Simulation summary

Compound; Space group; Case; Method; Remark; Result; measured
1T-ZrS2; P-3m1; (0001) surface; rev-vdW-DF2; -; surface energy 0.16 J m⁻²; -
NaBaMgAg; P4/nmm; -; DFT-r2SCAN; -; "calculated density 3.60 g cm⁻³; cohesive energy Ec 2.08 eV/atom; D(EF) 0.485 per eV per atom"; -
InIrV2O8; C2/m; nitrogen dopant on an oxygen site (N_{O}); DFT-r2SCAN; -; "room-temperature linewidth of the acceptor emission band 0.40 eV; Huang-Rhys factor of the defect 3.8"; -
Au2Al; Fm-3m; -; r²SCAN+rVV10; -; cell volume per atom 18.1 Å3/atom; -
ScZrF7; P1; -; DFT-r2SCAN; -; formation enthalpy -4.11 eV/atom; -
4H-SiC crystal grown in hydrogen (10^−1 bar, 2100 °C, anion share 1) with Al incorporated at 10^18.2 cm⁻³ and then heat-treated at 1200 °C; -; -; VASP (PBEsol with hybrid band edges); hydrogen from H2 or its compound with the anion, whichever gives it the lower chemical potential; "log10 of the free hole concentration p in cm⁻³ 16.01; acceptor ionization energy 0.354 eV; supersaturation expressed as a chemical potential difference -1.53 eV"; -
TlYO3; R-3; -; DFT-r2SCAN; -; cell volume per atom 14.5 Å3/atom; -
Nb2SeS3; Pm; -; r²SCAN+rVV10; -; magnetic moment per atom 0.00 Bohr magnetons per atom; -
LuNi2B2C; I4/mmm; (110) surface, no spin; DFT-r2SCAN; -; surface energy 2.03 J m⁻²; -
(01-12)-oriented BaMg2Bi2 surface; P-3m1; -; r²SCAN+rVV10; -; surface energy 0.63 J m⁻²; -
(001)-oriented Zn2P2S6 surface; C2/m; -; band alignment in G0W0 (on r²SCAN's bands); -; "E_vac − E_VBM at the G0W0 level 7.20 eV; G0W0 electron affinity of the most stable surface 3.80 eV"; -
TlPb2O2Cl3; C2/m; -; r²SCAN+rVV10; -; formation enthalpy -1.23 eV/atom; -
SiH3NH2 at a Si–Ge heterodimer on +1%-strained Si(100); -; -; PySCF (PBE0-D3); -; "binding energy for nondissociative adsorption 1.36 eV; H-shift barrier 0.667 eV; binding energy of the dissociated molecule 2.52 eV; energy released by dissociation (−ΔE_diss) 1.16 eV"; -
(331)-oriented ScPt2Al surface; Fm-3m; -; DFT-r2SCAN; -; surface energy 1.40 J m⁻²; -
(10-11)-oriented Pt2AuCd surface; R-3m; -; DFT-PBE; -; E_vac − EF 4.72 eV; -
TiC/HfO2 (1.2 nm)/SiO2 (0.4 nm) gate stack with 3 C in the oxygen plane and 2 Hf plus 2 Ta in the contact plane; -; -; drift-diffusion with the PBEsol barrier (HSE06 oxide band edges); -; "threshold voltage 0.343 V; channel charge per unit area 8.38 10¹²/cm²"; -
CH3SeH on a Sn–Ge dimer of Ge(100) at −3% strain; -; -; PySCF (PBE-D3); -; "binding energy for nondissociative adsorption 0.723 eV; H-shift barrier 0.163 eV; binding energy of the dissociated molecule 1.87 eV; energy released by dissociation (−ΔE_diss) 1.15 eV"; -
Zr2TlPbN; P3m1; -; DFT-r2SCAN; the magnetic order is undecided; "maximum local magnetic moment 0.06 μ_B; μ0M 0.03 T; absolute value of the spin polarization at EF 32 %"; -
2H-BaNiO3; P63/mmc; -; r²SCAN+U; -; cell volume per atom 13.2 Å3/atom; volume = 13.20 Å³/atom (diffraction)
SrRh2P2; I4/mmm; -; DFT-PBE; -; calculated energy gap 0.00 eV; -
(22-1)-oriented CaSnS3 surface; C2/c; -; r²SCAN+rVV10; -; ionization energy 6.11 eV; -
NbS2Cl2; C2/m; -; r²SCAN+rVV10; -; "calculated density 3.50 g cm⁻³; decomposition energy (negative if stable) -52 meV/atom; cohesive energy Ec 4.39 eV/atom"; density = 3.45 g/cm³ (monoclinic, X-ray density)
KCuH2; I-42d; -; DFT-HSE06; -; formation enthalpy -0.13 eV/atom; -
Ce3Ru2B2N3; I4/mmm; -; r²SCAN+rVV10; -; "maximum local magnetic moment 0.70 μ_B; μ0M 0.23 T; absolute value of the spin polarization at EF 60 %; energy of the lowest non-ferromagnetic order relative to the ferromagnetic state 10 meV per magnetic atom"; -